{"compound": "CuBiSCl2", "space_group": "Cmcm", "system": "-2% uniaxial strain along [010]", "method": "PBE", "lattice parameter a [angstrom]": 4.111, "b lattice parameter [angstrom]": 12.87, "c-axis length [angstrom]": 8.484, "D_calc [g cm⁻³]": 5.556, "mean NN distance [angstrom]": 2.559, "shortest Bi nearest-neighbour distance [angstrom]": 2.728, "experimental value": "CuBiSCl2 (orthorhombic Cmcm): a = 3.978, b = 12.763, c = 8.604 Å (precession-assisted 3D electron diffraction, on the paper's own axes)"}
{"compound": "tetragonal CuCd2GaS4", "space_group": "No. 121", "system": "-2.4% biaxial strain in the (100) plane", "method": "PET-MAD-S 1.6 (machine-learned potential)", "remark": "without LO-TO splitting", "maximum zone-center phonon frequency (no LO-TO splitting) [cm-1]": 335}
{"compound": "Ag5CuSn2", "space_group": "Pmm2", "system": "-3% biaxial strain in the (010) plane", "method": "PET-OMat-S (machine-learned potential)", "energy difference ΔE with respect to the unstrained lattice [meV atom⁻¹]": 7.226, "mean in-plane stress (negative in compression) [GPa]": -2.054}
{"compound": "hexagonal FeNbSe4", "space_group": "No. 187", "method": "rev-vdW-DF2", "formation energy from the elements [eV/atom]": -0.55}
{"compound": "Ge4Si", "space_group": "I-4m2", "method": "HSEsol", "remark": "doubtful: the step to a band edge, which was taken from another method's bands, may not hold here", "computed energy band gap [eV]": 0.86, "experimental value": "Ge0.8Si0.2 (alloy, Fd-3m): band gap 0.86 eV (single crystal)"}
{"compound": "trigonal Li2Sr2Mg2O5", "space_group": "No. 164", "method": "PBE", "low-frequency dielectric constant": 16.1}
{"compound": "monoclinic Na4AgAlSn2", "space_group": "No. 12", "system": "-1% uniaxial strain along [001]", "method": "PBEsol", "lattice parameter a [angstrom]": 7.865, "b lattice parameter [angstrom]": 9.561, "c-axis length [angstrom]": 5.498, "D_calc [g cm⁻³]": 3.732, "mean NN distance [angstrom]": 2.959, "shortest Ag nearest-neighbour distance [angstrom]": 2.749}
{"compound": "CdI2-type cobaltous iodide", "method": "rVV10", "remark": "not the ground state; without LO-TO splitting", "maximum zone-center phonon frequency (no LO-TO splitting) [cm-1]": 137}